First-principles data

cubic Laves phase TiCo$_2$ | AM05 | formation enthalpy: -0.32 eV per atom
Ca$_2$Mg$_3$Pd$_2$ [C2/m] | GGA-PBEsol | formation enthalpy: -0.51 eV per atom
In$_2$S$_3$ [C2/c] | HSE (remark: doubtful: it includes the strain energy of another functional's geometry) | formation enthalpy: -0.56 eV per atom; vs expt.: In2S3 (I41/amd): formation enthalpy = -360 kJ/mol, or -0.74 eV/atom (298 K, thermochemical tables)
Zr4Ti4Si3Ge [I4mm] | r2SCAN+D3(BJ) | formation enthalpy: -0.85 eV per atom
MgCd4SSe4 [Imm2] | HSE (remark: doubtful: it includes the strain energy of another functional's geometry) | formation enthalpy: -0.89 eV per atom
WMnNiAl [F$\bar{4}$3m] | HSE | formation enthalpy: 0.32 eV per atom
NbAu$_2$Zn$_3$ [P4/mmm] | r²SCAN | formation enthalpy: -0.17 eV per atom
Ta$_5$Al [Cmmm] | TM | formation enthalpy: -0.06 eV per atom
Sr$_3$W$_2$O$_9$ [R$\bar{3}$m] | PBEsol+D3(BJ) | formation enthalpy: -2.81 eV per atom
Ba4SrTe5 [R-3m] | optB88-vdW (remark: doubtful: it includes the strain energy of another functional's geometry) | formation enthalpy: -1.89 eV per atom
MnCo$_3$Se$_4$ [P$\bar{4}$3m] | r²SCAN (remark: doubtful) | formation enthalpy: -0.41 eV per atom
Lu$_2$ZrN$_2$ [R$\bar{3}$m] | PET-OMAD-S (machine-learned potential) (remark: doubtful: it includes the strain energy of another functional's geometry) | formation enthalpy: -1.52 eV per atom